Computed values

Within r²SCAN, Sr₂GaAl (space group R3m, no. 160) is found to have a formation enthalpy of -0.38 eV atom⁻¹.
Within HSEsol, Rb₆BaCa₄Zr₃O₁₄ (space group C2, no. 5) is found to have a computed minimum direct band gap of 4.67 eV, a density ρ of 4.94 g cm⁻³ and an energy relative to competing phases of 42 meV per atom.
PCl3 (space group Pnma) was studied in r2SCAN+rVV10, where its formation enthalpy equals -0.87 eV atom⁻¹.
Within r2SCAN+rVV10, Ac₂Th₂O₇ (space group Fd-3m, no. 227) is found to have a V/N of 17.5 A^3/atom.
A (100) slab of GaAlO₃ (space group P2₁/m, no. 11) (slab: large) was studied in r²SCAN, where its ΔE_ads of fluorine calculated with this attempt's density functional equals 2.51 eV.
Within r²SCAN, HfAs2O7 (space group P212121) is found to have a formation enthalpy of -2.04 eV atom⁻¹.
BaNiO₃ (barium nickelate) (space group R-3m, no. 166) was studied in r2SCAN+U, where its formation enthalpy equals -1.83 eV atom⁻¹.
Within r2SCAN+rVV10, Ta₈InTe (space group P4₂/m, no. 84) is found to have a V/N of 18.3 A^3/atom.
Within r²SCAN, SrCuZnGaS4 (space group Cc) is found to have a V/N of 21.3 A^3/atom.
Within r²SCAN, brianite (Na₂CaMg(PO₄)₂) is found to have a total magnetic moment per atom of 0.00 μB per atom.
Within HSE06, LaNiO₃ (space group P2₁/m, no. 11) is found to have a computed band gap Eg of 2.45 eV. As measured, LaNiO3 (R-3c) has a band gap of 0 eV (a metal, no gap).
The (010) surface of Bi3TaO7 (space group C2221) was studied in r²SCAN, where its γ_surf equals 0.51 J/m2.
Li₂ZnTi₃O₈ (space group P2₁3, no. 198) was studied in PBEsol, where its bulk modulus B equals 125 GPa.
NaLiAl2Te4 (space group I-4) was studied in r2SCAN+rVV10, where its bulk modulus B equals 29 GPa.
A (100) slab of YPt₃Cu₆Au₃ (space group Imm2, no. 44) was studied in r²SCAN, where its γ_surf equals 1.46 J/m2.
Within r2SCAN+U+rVV10, SrCaCuO₂I₂ (space group I4mm, no. 107) is found to have a total magnetic moment per atom of 0.00 μB per atom.
RbCu₉ZnMnSb₄S₁₃ (space group C2, no. 5) was studied in HSE06, where its V/N equals 21.0 A^3/atom.
A (11-23) slab of Tl₂Se₃ (thallium(III) selenide) (space group R-3m, no. 166) was studied in r2SCAN+rVV10, where its γ_surf equals 0.37 J/m2.
Within AMSET (on r2SCAN's bands), chalcopyrite magnesium silicon phosphide (light: sun, lifetime: 1, gap: HSE06, bands: semilocal) is found to have an electron mobility μn in the solar cell of 413.5 cm² V⁻¹ s⁻¹ and a hole mobility μp in the solar cell of 210.3 cm² V⁻¹ s⁻¹.
Ra(NO3)2 (space group P-1) was studied in HSE06, where its computed minimum direct band gap equals 5.06 eV.
The (210) surface of Ag3SbO4 (space group P4122) was studied in r²SCAN, where its γ_surf equals 0.78 J/m2.
Within HSE06 with spin-orbit coupling, Bi₂O₅ (space group C2/c, no. 15) is found to have a computed band gap Eg of 0.42 eV.
Within r²SCAN, a (001) slab of FeNi₇N (space group Pmma, no. 51) (remark: on (001), O next to Ni, H to N) is found to have a r2SCAN final-state (FS) energy of H₂O split into neighbouring adsorbates of 0.29 eV.
Within RPBE, a (301) slab of Co₄Pt₅ (space group I4/mmm, no. 139) is found to have a ΔE_O (RPBE) of 0.65 eV, a CO adsorption energy (RPBE) of -1.29 eV and a difference in adsorption energy (O minus CO) calculated with the RPBE functional of 1.94 eV.